First-principles data

Q: What does PBE+D3(BJ) give for HfNbSe4 (space group #10) (at 3 GPa)?
A: The V/N is 20.9 Å³ per atom.

Task: estimate the PET-OMat-S (machine-learned potential) result for YSc7N8 (space group #10) (-4.5% biaxial strain in the (001) plane).
Answer: V/N 11.1 Å³ per atom

As measured, S (Fddd) has a volume of 25.78 Å³/atom (diffraction).
Q: What does PBE+D3(BJ) give for S (elemental sulfur) (space group #221)?
A: The V/N is 16.5 Å³ per atom.

Q: What does PBE+D3(BJ) give for As2P5I3 (space group #8) (at 8 GPa)?
A: The V/N is 20.4 Å³ per atom.